Simulation summary

When the (11-20) LiAgCl2 surface (R3m) (film thickness 4.0 Å) is calculated with LDA, the ionization potential is 6.62 eV.

We ran PBEsol on C substituting for N (next to 3 Al and 1 In) in In2GaAl3N6 (Cm) (1 in 18) and found that its cell parameter a is 12.00 Å, its unit-cell edge length b is 3.264 Å, its lattice constant c is 7.740 Å, its average of the 4 shortest interatomic distances from the doping site is 2.025 Å and its relative change in mean atomic volume is 0.885 %.

Experimentally, SiC (F-43m) has a formation enthalpy of -65.3 kJ/mol (cubic, beta, 298.15 K). We ran SevenNet-0 (machine-learned potential) on beta-silicon carbide and found that its formation energy from the elements is -0.28 eV atom⁻¹.

Measurements on GeO2 (P3221) find a volume of 13.54 Å³/atom (298 K, diffraction). We ran PBE on α-quartz GeO2 (P3221) and found that its mean atomic volume is 14.4 Å³ per atom.

We ran PBEsol on hafnium substituting for yttrium (Hf_Y) in YLuF6 (P2/m) (1 of 4 replaced) and found that its lattice constant c is 6.645 Å and its relative change in mean atomic volume is -1.626 %.

When a two-dimensional structure of Mo3Se2S4 is calculated with PBE (remark: doubtful: the cell and its end members may not have kept one structure), the E_mix (reference: MoSe2 and MoS2 sheets of the same type) is -2.124 meV/atom.

We ran PBEsol on the (11-20) surface of PtAu (P-6m2) (6.9 Å film) and found that its work function Φ is 5.17 eV.

When ScGaAlN3 (I4mm) is calculated with CHGNet 0.3.0 (machine-learned potential), the mean atomic volume is 10.1 Å³ per atom.

We ran PBEsol on a neutral carbon-on-nitrogen antisite defect (C_N) in Hf3C2N (I4/mmm) (supercell of 30 atoms) and found that its mean outward NN displacement Δr around the defect is -0.009 Å and its maximum host-atom displacement is 0.011 Å.

When the (001) PtPdSe4 surface (P21/c) (film thickness 11.8 Å) is calculated with PBEsol, the ionization potential is 4.66 eV.

We ran PET-OMat-S (machine-learned potential) on Bi2Se2S (Pnma) and found that its formation energy from the elements is -0.35 eV atom⁻¹.

When silicon substituting for antimony (Si_Sb) in a sheet of BiSbSeTe2 (1 of 4 replaced) is calculated with PBE (remark: doubtful: it includes the strain energy of another functional's geometry), the energy of substitution is 1.10 eV.

We ran PET-MAD-S 1.6 (machine-learned potential) on the (010) WNbO4 surface (Cmmm) (film thickness 14.1 Å) and found that its surface energy σ is 1.39 J m-2.

We ran PW91 on the (100) surface of VSnO4 (Cmmm) (9.7 Å film) and found that its magnetic moment per atom is 0.17 Bohr magnetons per atom.

When Mn6FeCu (Pm-3) is calculated with PBE (remark: doubtful), the cell parameter a is 4.424 Å.

We ran optB86b-vdW on NiCu2Al3 (P-3m1) (remark: doubtful: it includes the strain energy of another functional's geometry) and found that its formation energy from the elements is -0.35 eV atom⁻¹.

When lead substituting for barium (Pb_Ba) in Ba2ZrTiO6 (Fm-3m) (1 of 8 replaced) is calculated with SCAN (remark: doubtful: it includes the strain energy of another functional's geometry), the energy of substitution is 4.66 eV.

When indium substituting for silicon (In_Si) (10-fold site) in CoNiSi4 (R-3m) (1 of 16 replaced) is calculated with LDA, the cell parameter a is 3.794 Å, the lattice constant c is 18.58 Å, the average of the 10 shortest interatomic distances from the doping site is 2.596 Å and the relative change in mean atomic volume is 3.305 %.

When a neutral native hydrogen interstitial (H_i) in ordered Cs0.25Rb0.75H (Pm-3m) (supercell of 32 atoms) is calculated with PBE0@PBE, the computed width of the largest electronic gap close to E_F is 2.276 eV, the computed highest occupied to lowest unoccupied eigenvalue gap is 1.291 eV, the total spin magnetic moment of the cell is 1.001 Bohr magnetons and the maximum local spin moment is 0.029 Bohr magnetons.

In experiments on Cu (Fm-3m), the mean surface energy is 1.67 J/m² (near melting point). When the (001) copper surface (Fm-3m) (film thickness 5.4 Å) is calculated with LDA (remark: doubtful: it includes the strain energy of another functional's geometry), the surface energy σ is 1.92 J m-2.

When the (010) ordered PdGe0.5Si0.5 surface (Pmc21) (film thickness 12.3 Å) is calculated with PBEsol, the electronic density of states near the Fermi level (within about 0.2 eV) is 0.469 states/eV per atom.

We ran PET-OMat-S (machine-learned potential) on zinc substituting for gallium (Zn_Ga) (site 1 of 2) in InGa2Al3As6 (Pm) (1 of 4 replaced) and found that its energy of substitution is 0.49 eV.

In experiments on BN (hexagonal (h-BN), P63/mmc), the smallest direct gap is 6.45 eV (film, doped, 300 K, photocurrent excitation spectroscopy). When the (10-10) w-boron nitride surface (P63mc) (film thickness 11.0 Å) is calculated with HSE06@PBE, the computed lowest direct bandgap is 6.223 eV.

When a two-dimensional structure of SnBi2Te4 is calculated with WC, the ionization potential is 5.09 eV.